First-principles data

trigonal Li3Ag2F4 [P-3m1, No. 164], (01-14)-oriented surface
functional: r2SCAN meta-GGA
work function Φ: 4.8 eV

rhombohedral KBiTeSe [R3m, No. 160]
functional: HSE06 hybrid DFT
calculated band gap Eg: 1.8 eV

cubic Sr3PbO4 [I-43m, No. 217]
functional: r2SCAN meta-GGA
effective electron mass mn* in the direction of lowest mass: 0.68 m_e
m*e along the heaviest axis: 0.68 m_e
splitting between the lowest and next conduction bands at the conduction band minimum: 0.00 eV
smallest splitting between the lowest and next conduction bands near the conduction band minimum: 0.00 eV
splitting between the spin-up and spin-down conduction band minima: 0.00 eV
mh* along the lightest direction: 0.30 m_e

orthorhombic mercury(II) metavanadate (HgV2O6) [Pbca, No. 61]
functional: r2SCAN+D4
shear modulus μ: 48 GPa
Young's modulus (Y): 125 GPa

rhombohedral Hf2Co3Ni [R-3m, No. 166], double counting: fixed, bands: r2scan, kelvin: 600
functional: r2SCAN+DMFT at 600 K with a fixed double counting
resistivity change with the assumed scattering rate scaled by 0.1: 79 %

rhombohedral InSbSeS2 [R3m, No. 160]
functional: r2SCAN+rVV10
calculated band gap Eg: 1.1 eV

tetragonal Tl2MgSnTe4 [I-42m, No. 121], (110)-oriented surface
functional: r2SCAN+rVV10
IP: 4.6 eV

orthorhombic BaBiO2I [Pnma, No. 62]
functional: HSE06+D3
optical permittivity ε_opt: 4.57
lowest zone-centre optical mode frequency: 32 cm-1
highest zone-centre phonon wavenumber with the longitudinal-optical (LO) correction: 596 cm-1

monoclinic NaAgSe2 [C2/m, No. 12]
functional: r2SCAN+rVV10
total magnetic moment per atom: 0.0 μB/atom

trigonal NiTiTe2 [P-3m1, No. 164]
functional: r2SCAN, Reuss's bound at 300 K
bulk modulus (Reuss bound) at 300 K calculated with r²SCAN: 54.1 GPa

LaFe3IrSb12 [R-3], temperature: 300
functional: Boltzmann equation in r2SCAN
directionally averaged lattice contribution to the thermal conductivity at 300 K (DFT, r2SCAN): 3.27 W m⁻¹ K⁻¹
lattice contribution to the thermal conductivity along the least conducting axis at 300 K, calculated by solving the BTE with the r²SCAN functional: 3.22 W m⁻¹ K⁻¹
lattice thermal conductivity anisotropy ratio κ_max/κ_min at 300 K (BTE, r2SCAN): 1.05
r2SCAN Boltzmann-equation mean phonon linewidth relative to frequency at 300 K: 0.90 %
wave-like tunneling fraction of the lattice thermal conductivity at 300 K from the Boltzmann transport equation with r2SCAN: 5.00 %

rhombohedral AlCrF6 [R-3, No. 148], temperature: 300
functional: Boltzmann equation in PET-OMat, on a structure that the potential relaxed and DFT didn't
mean relative phonon linewidth at 300 K (BTE, machine-learning potential): 1.52 %
off-diagonal fraction κOD/κL at 300 K (phonon Boltzmann transport, MLFF): 3.60 %
4ph share of the total scattering rate of heat-carrying phonons at 300 K (phonon BTE with an ML potential): 8.3 %
cutoff MFP giving half of the total lattice thermal conductivity at 300 K by the BTE with a machine-learned force field: 14.3 nm

tetragonal NiSc4N3 [P4/nmm, No. 129]
functional: r2SCAN meta-GGA
remark: the magnetic order is undecided
largest site-resolved magnetic moment: 0.18 μB
saturation magnetization: 0.05 T
abs((N_↑ − N_↓)/(N_↑ + N_↓)) at EF: 7 %
ferromagnetic stabilization energy relative to the lowest competing magnetic order: 0.0 meV per magnetic atom

orthorhombic Ba3Au4Ga4 [Immm, No. 71], (114)-oriented surface
functional: r2SCAN meta-GGA
work function Φ: 2.9 eV

trigonal LaNiSbO6 [P312, No. 149], temperature: 300, grain: 20
functional: r2SCAN meta-GGA
highest principal lattice thermal conductivity (LTC) at 300 K from an r2SCAN phonon BTE calculation: 9.68 W m⁻¹ K⁻¹
isotopically pure average lattice thermal conductivity at 300 K (r2SCAN, BTE): 9.02 W m⁻¹ K⁻¹
four-phonon scattering fraction for heat-carrying modes at 300 K from the Boltzmann transport equation with r2SCAN: 4.2 %
Λ at κ_cum/κL = 0.5 (r2SCAN phonon BTE, 300 K): 28.0 nm
r2SCAN phonon thermal conductivity in the a direction at 300 K from Boltzmann transport theory: 9.68 W m⁻¹ K⁻¹
lattice thermal cond. κ_latt ∥ b (T = 300 K, r2SCAN, Boltzmann eq.): 9.68 W m⁻¹ K⁻¹

Gd2AlSbO7 [Imma], (301) surface
functional: r2SCAN meta-GGA
remark: may be polar
surface energy γ: 1.3 J m-2

orthorhombic Rb4Li6Mg5H7F13 [Pmmm, No. 47]
functional: r2SCAN+rVV10
shear modulus μ: 47 GPa
Young's modulus (Y): 112 GPa

RbNaAl2Te4 [C2/c]
functional: r2SCAN+rVV10
calculated band gap Eg: 2.4 eV

triclinic Mn7CoBi4Sb4 [P-1, No. 2]
functional: r2SCAN meta-GGA
largest site-resolved magnetic moment: 4.03 μB
saturation magnetization: 0.91 T
abs((N_↑ − N_↓)/(N_↑ + N_↓)) at EF: 27 %
ferromagnetic stabilization energy relative to the lowest competing magnetic order: 62.5 meV per magnetic atom

cubic La2Rh2O7 [Fd-3m, No. 227]
functional: r2SCAN meta-GGA
total magnetic moment per atom: 0.2 μB/atom

cubic Ta2O3N [Pn-3m, No. 224]
functional: r2SCAN meta-GGA
largest site-resolved magnetic moment: 0.28 μB
saturation magnetization: 0.19 T
abs((N_↑ − N_↓)/(N_↑ + N_↓)) at EF: 97 %
ferromagnetic stabilization energy relative to the lowest competing magnetic order: 24 meV per magnetic atom

orthorhombic SrTb2S4 [Pnma, No. 62]
functional: r2SCAN+rVV10
density ρ: 5.19 g/cc
E_compound − E_competing phases: -21 meV/atom
expt.: density 5.16 g/cm³ (CaFe2O4 type, X-ray density)

Li2CaBi2 [P-3m1]
functional: r2SCAN, for the best-conducting or the mean polarisation
remark: above a zero of ε1 at 3.25 eV that is too damped to count
lowest plasmon resonance energy (max-conductivity or avg. polarization): 9.91 eV

orthorhombic ScNiAl2 [Cmcm, No. 63]
functional: r2SCAN meta-GGA
shear modulus μ: 73 GPa
Young's modulus (Y): 180 GPa

monoclinic YCI [P21/c, No. 14]
functional: r2SCAN+D4
bulk modulus K: 28 GPa
expt.: YCI (layered monoclinic C2/m): bulk modulus 37 GPa (300 K, neutron powder diffraction under pressure)

tetragonal Ga4SiS4 [I-4, No. 82], (110)-oriented surface
functional: r2SCAN meta-GGA
IP: 6.2 eV

orthorhombic GdReCo [Imma, No. 74], (103)-oriented surface
functional: r2SCAN meta-GGA
surface energy γ: 1.9 J m-2

rhombohedral CdAlGe3Si3AsS [R3m, No. 160], temperature: 300
functional: r2SCAN meta-GGA
r2SCAN BTE lattice thermal conductivity along c at 300 K: 8.25 W m⁻¹ K⁻¹
κL(isotopically pure)/κL(natural) − 1 (r2SCAN, 300 K): 14.1 %

rhombohedral AlSiTe [R-3m, No. 166]
functional: optB86b-vdW
E_form: -0.2 eV per atom

NdSb2 [Cmce]
functional: r2SCAN+rVV10
bulk modulus K: 63 GPa

BaGe2Te2Se3 [I41/amd]
functional: r2SCAN+rVV10
total magnetic moment per atom: 0.0 μB/atom

ScFe [Pm-3m], (110) surface
functional: r2SCAN meta-GGA
surface energy γ: 0.8 J m-2